Simulation summary

PtPdSe2S2, sheet, in-plane strain: -0.8%, biaxial; AM05; computed band gap: 1.0 eV
CPb2O6 in C2, monoclinic; GW (G0W0@PBE); computed band gap: 0.6 eV
hcp Cd; PBEsol+D3(BJ); computed band gap: 0.0 eV; vs measured: band gap 0 eV (a metal, no gap)
NaBaNbBiO6 in F-43m, at 12 GPa; rSCAN; computed band gap: 0.0 eV